Compound & Symmetry & Case & Theory & Calculated band gap E$_g$ [eV] & experiment \\
\hline
LiCrBr4 & P2/m & sheet, 1 layer & HISS & 2.91 & - \\
CdHgS2 & Pna21 & (100) surface, 7.2 Å film & DFT-LDA & 1.08 & - \\
ScPtPdIn & #216 & - & r2SCAN+SOC & 0.00 & - \\
ordered PbSe$_{0.8}$Te$_{0.2}$ (010) surface & #71 & film 9.3 angstroms in thickness & DFT (PBEsol) & 0.62 & - \\
AuIn$_2$Sn$_2$Sb & #166 & - & HSEsol & 0.00 & - \\
SnInS$_2$Br & #11 & isolated sheet, 2-layer stack & r2SCAN+rVV10 & 1.76 & - \\
As$_3$Te$_4$ & #12 & - & r2SCAN+D3(BJ)-ATM & 0.00 & - \\
ZrCuGa (010) surface & #62 & film 6.2 angstroms in thickness & DFT-LDA & 0.00 & - \\
LaCuO$_3$ (010) surface & #40 & film 19.0 angstroms in thickness & hybrid DFT (HSE06) & 1.95 & - \\
SrCaGe & #129 & - & TASK & 1.30 & - \\
WMo$_2$CrN$_4$ (11-20) surface & #187 & film 5.6 angstroms in thickness & HSE03+SOC & 0.00 & - \\
ordered GaP$_{0.6}$As$_{0.4}$ (100) surface & #5 & film 13.1 angstroms in thickness & HSE06@PBE & 1.61 & bulk GaP0.6As0.4 (alloy, F-43m): band gap = 2.1 eV (300 K) \\
InAl$_5$P$_2$BiAs$_3$ & #1 & - & DFT (r2SCAN) & 1.31 & - \\
Ta$_2$NbCN$_2$ (11-20) surface & #156 & film 5.9 angstroms in thickness & hybrid DFT (HSE06) & 0.00 & - \\
La$_5$YNi$_4$Au$_4$ & #2 & - & hybrid DFT (HSE06) & 0.00 & - \\
LuBiO4 & P2/c & - & hybrid DFT (HSE06) & 1.92 & - \\